Calculated properties

With PET-OMat-S (machine-learned potential), we obtain for Ag3CuSn4 [P-3m1] (remark: without LO-TO splitting) a highest phonon wavenumber at q = 0 (without LO–TO splitting) of 177 cm-1.

Calculations on Ge$_{5}$C$_{3}$ [P$\bar{4}$3m, cubic] (uniaxial strain ∥ [001]: -2%) with GFN1-xTB (tight binding) (remark: without LO-TO splitting) yield a highest phonon wavenumber at q = 0 (without LO–TO splitting) of 518 cm-1.

Calculations on CuPt-type InGaP$_{2}$ ((0001) biaxial strain, ε = +3%) with MACE-MPA-0 (machine-learned potential) (remark: without LO-TO splitting) yield a highest phonon wavenumber at q = 0 (without LO–TO splitting) of 335 cm-1. Experiment gives unstrained InGaP2 (alloy, F-43m) a highest zone-centre phonon of 372 cm⁻¹ (infrared transmission).

With r2SCAN meta-GGA, we obtain for a nanosheet of TaWMoS$_{6}$ (+1.2% in-plane biaxial strain) (remark: without LO-TO splitting) a highest phonon wavenumber at q = 0 (without LO–TO splitting) of 413 cm-1.